Calculated properties

According to PBE, HfFeCo3Ni3 (P4mm) has a ρ of 10.04 g/cm3, an average nearest-neighbor distance ⟨dNN⟩ of 2.509 Å, a cell length a of 3.664 Å, a lattice parameter c of 7.239 Å and a mean Hf-site bond distance (CN = 12) of 2.638 Å.
At the r2SCAN level, InCu2 (P-3m1) shows a ρ of 8.555 g/cm3, an average nearest-neighbor distance ⟨dNN⟩ of 2.589 Å, a cell length a of 2.949 Å, a lattice parameter c of 6.236 Å and a mean In-site bond distance (CN = 12) of 2.869 Å.
At the PBEsol level, CdTiO₃ (No. 161) shows a ρ of 6.173 g/cm3, an average nearest-neighbor distance ⟨dNN⟩ of 1.942 Å, a cell length a of 5.336 Å, a lattice parameter c of 13.63 Å and a smallest separation between any cadmium atom and another atom of 2.210 Å. When CdTiO3 (orthorhombic, Pnma) is measured, the density is 6.5 g/cm³ (298 K).
According to r2SCAN, C14 ScOs₂ (+1% uniaxial strain along [1-100]) has a ρ of 14.20 g/cm3, an average nearest-neighbor distance ⟨dNN⟩ of 2.687 Å, a shortest Os–X distance (X in the first shell) of 2.478 Å, a longest Os–neighbour distance in the first coordination sphere of 3.078 Å and a mean transverse strain ε_trans of -0.385 %.
At the PBEsol level, ZrNb₄VN₆ (No. 156) shows a ρ of 7.984 g/cm3, an average nearest-neighbor distance ⟨dNN⟩ of 2.165 Å, a cell length a of 3.089 Å, a lattice parameter c of 15.04 Å and a mean Zr-site bond distance (CN = 6) of 2.244 Å.
At the PBEsol level, CoCd (P-6m2) shows a ρ of 9.653 g/cm3, an average nearest-neighbor distance ⟨dNN⟩ of 2.730 Å, a cell length a of 2.775 Å, a lattice parameter c of 4.420 Å and a mean Cd-site bond distance (CN = 12) of 2.752 Å.
According to PBEsol, PtFe (P-6m2) has a ρ of 15.44 g/cm3, an average nearest-neighbor distance ⟨dNN⟩ of 2.654 Å, a cell length a of 2.691 Å, a lattice parameter c of 4.303 Å and a mean Pt-site bond distance (CN = 12) of 2.673 Å. As measured, PtFe (P4/mmm) has a density of 15.5 g/cm³ (equiatomic permanent-magnet alloy).
According to PBEsol, ScNbO₄ (No. 65) has a ρ of 4.745 g/cm3, an average nearest-neighbor distance ⟨dNN⟩ of 1.992 Å, a cell length a of 6.647 Å, a cell length b of 6.833 Å, a lattice parameter c of 3.110 Å and a mean Sc-site bond distance (CN = 6) of 2.096 Å.
According to PBE, B20 MnSi (No. 198) (+1% biaxial strain in the (001) plane) has a ρ of 5.855 g/cm3, an average nearest-neighbor distance ⟨dNN⟩ of 2.296 Å, a shortest Mn–X distance (X in the first shell) of 2.296 Å, a longest Mn–neighbour distance in the first coordination sphere of 2.801 Å and an ε⊥ (normal to the (001) plane) of -0.575 %. In experiments on unstrained MnSi (cubic, P213), the density is 5.85 g/cm³ (theoretical density).
At the PBE level, Mg₃B₂Se₆ (No. 58) shows a ρ of 3.907 g/cm3, an average nearest-neighbor distance ⟨dNN⟩ of 2.176 Å, a cell length a of 5.980 Å, a cell length b of 7.201 Å, a lattice parameter c of 11.22 Å and a mean distance between the Se site and its first-shell neighbors of 1.980 Å.
At the PBEsol level, CaHfCd4Sb4 (P2/m) shows a ρ of 7.328 g/cm3, an average nearest-neighbor distance ⟨dNN⟩ of 2.921 Å, a cell length a of 6.977 Å, a cell length b of 5.043 Å, a lattice parameter c of 7.446 Å and a lattice angle β of the conventional cell of 92.08 °.
At the PBE level, ordered Mg₀.₂₅Cd₀.₂₅Zn₀.₅S (No. 156) shows a ρ of 3.674 g/cm3, an average nearest-neighbor distance ⟨dNN⟩ of 2.409 Å, a cell length a of 3.974 Å, a lattice parameter c of 13.08 Å and a mean S-site bond distance (CN = 4) of 2.442 Å.
At the LDA level, Ta₃WC₄ (No. 2) (C2/m order with 42% unlike pairs) shows a ρ of 15.10 g/cm3 and an average nearest-neighbor distance ⟨dNN⟩ of 2.188 Å.
According to PBE, NaTaO₃ (No. 38) has a ρ of 6.624 g/cm3, a cell length a of 3.975 Å, a cell length b of 5.631 Å, a lattice parameter c of 5.643 Å and a mean Na-site bond distance (CN = 12) of 2.819 Å. Experimentally, NaTaO3 (Pnma) has a density of 7.127 g/cm³ (single crystal).
At the PBEsol level, Pb₃HgSeTe₃ (No. 160) shows a ρ of 6.612 g/cm3, an average nearest-neighbor distance ⟨dNN⟩ of 2.925 Å, a cell length a of 4.536 Å, a lattice parameter c of 54.29 Å and a mean Pb-site bond distance (CN = 4) of 3.085 Å.
According to PBE, Nb4WC2N3 (P-6m2) has a ρ of 9.415 g/cm3, an average nearest-neighbor distance ⟨dNN⟩ of 2.224 Å, a cell length a of 2.970 Å, a lattice parameter c of 14.35 Å and a mean W-site bond distance (CN = 6) of 2.208 Å.
At the PBEsol level, CeLaFe₂Ge₂ (No. 99) shows a ρ of 7.770 g/cm3, an average nearest-neighbor distance ⟨dNN⟩ of 2.567 Å, a cell length a of 4.110 Å, a lattice parameter c of 6.782 Å and a mean Ge-site bond distance (CN = 4) of 2.403 Å.
At the PBEsol level, ZnSe (No. 225) shows a ρ of 6.526 g/cm3, an average nearest-neighbor distance ⟨dNN⟩ of 2.638 Å, a cell length a of 5.277 Å and a mean Se-site bond distance (CN = 6) of 2.638 Å. Measurements on ZnSe (F-43m) find a density of 5.26 g/cm³ (300 K).
According to r2SCAN, ThRu₂Ge₂ (No. 139) has a ρ of 10.56 g/cm3, an average nearest-neighbor distance ⟨dNN⟩ of 2.611 Å, a cell length a of 4.286 Å, a lattice parameter c of 9.922 Å and a mean Ru-site bond distance (CN = 4) of 2.444 Å.
According to PBEsol, HgMnTe₂ (No. 8) has a ρ of 6.681 g/cm3, an average nearest-neighbor distance ⟨dNN⟩ of 2.701 Å, a cell length a of 7.710 Å, a cell length b of 4.531 Å, a lattice parameter c of 7.706 Å and a lattice angle β of the conventional cell of 109.4 °.
According to r2SCAN, YPtSn (F-43m) has a ρ of 9.227 g/cm3, an average nearest-neighbor distance ⟨dNN⟩ of 2.866 Å, a cell length a of 6.618 Å and a mean Y-site bond distance (CN = 4) of 2.866 Å.
At the r2SCAN level, NaHTeO₄ (No. 14) shows a ρ of 3.812 g/cm3, an average nearest-neighbor distance ⟨dNN⟩ of 1.624 Å, a cell length a of 5.513 Å, a cell length b of 8.079 Å, a lattice parameter c of 8.886 Å and a lattice angle β of the conventional cell of 108.3 °.
At the rVV10 level, ordered SnCd₃Se₂.₅Te₁.₅ (No. 6) shows a ρ of 6.489 g/cm3, an average nearest-neighbor distance ⟨dNN⟩ of 2.909 Å, a cell length a of 8.492 Å, a cell length b of 4.267 Å, a lattice parameter c of 11.93 Å and a lattice angle β of the conventional cell of 90.19 °.
According to LDA, ScCu₂AlO₄ (No. 164) has a ρ of 5.015 g/cm3, an average nearest-neighbor distance ⟨dNN⟩ of 1.855 Å, a cell length a of 2.990 Å, a lattice parameter c of 11.25 Å and a mean Al-site bond distance (CN = 6) of 1.952 Å.
At the PBE level, ordered RuGe₀.₅Si₀.₅ (No. 4) shows a ρ of 9.002 g/cm3, an average nearest-neighbor distance ⟨dNN⟩ of 2.428 Å, a cell length a of 4.807 Å, a cell length b of 4.817 Å, a lattice parameter c of 4.827 Å and a lattice angle β of the conventional cell of 91.06 °.
At the PBE level, TaC (No. 186) shows a ρ of 11.37 g/cm3, an average nearest-neighbor distance ⟨dNN⟩ of 2.082 Å, a cell length a of 3.426 Å, a lattice parameter c of 11.09 Å and a mean Ta-site bond distance (CN = 4) of 2.092 Å. In experiments on TaC (fcc, Fm-3m), the density is 14.48 g/cm³.
At the PBE level, EuAgAs (No. 194) shows a ρ of 7.782 g/cm3, an average nearest-neighbor distance ⟨dNN⟩ of 2.849 Å, a cell length a of 4.546 Å, a lattice parameter c of 7.981 Å and a mean Eu-site bond distance (CN = 12) of 3.297 Å. Measurements on it find a density of 7.76 g/cm³ (Ni2In type, single crystal, X-ray density, X-ray diffraction) and a = 4.516, c = 8.107 Å.
According to PBEsol, Ga₅ScN₆ (No. 146) has a ρ of 5.594 g/cm3, an average nearest-neighbor distance ⟨dNN⟩ of 1.957 Å, a cell length a of 5.615 Å, a lattice parameter c of 15.57 Å and a mean Sc-site bond distance (CN = 4) of 2.066 Å.
At the PBEsol level, ordered AlP₀.₅As₀.₅ (No. 160) shows a ρ of 3.064 g/cm3, an average nearest-neighbor distance ⟨dNN⟩ of 2.393 Å, a cell length a of 3.942 Å, a lattice parameter c of 19.32 Å and a smallest separation between any aluminum atom and another atom of 2.371 Å.
According to PBE, B2 RuGa has a ρ of 10.20 g/cm3, an average nearest-neighbor distance ⟨dNN⟩ of 2.624 Å, a cell length a of 3.030 Å and a mean Ru-site bond distance (CN = 8) of 2.624 Å. In the lab, it shows a = 3.01 Å (CsCl type).
According to rev-vdW-DF2, MgGeO2 (Cmc21) has a ρ of 4.445 g/cm3, an average nearest-neighbor distance ⟨dNN⟩ of 1.943 Å, a cell length a of 4.292 Å, a cell length b of 4.511 Å, a lattice parameter c of 9.951 Å and a mean Mg-site bond distance (CN = 4) of 2.119 Å.
According to PBEsol, Mg2Sc (P63/mmc) has a ρ of 2.240 g/cm3, an average nearest-neighbor distance ⟨dNN⟩ of 3.196 Å, a cell length a of 3.200 Å, a lattice parameter c of 15.64 Å and a mean Sc-site bond distance (CN = 12) of 3.198 Å.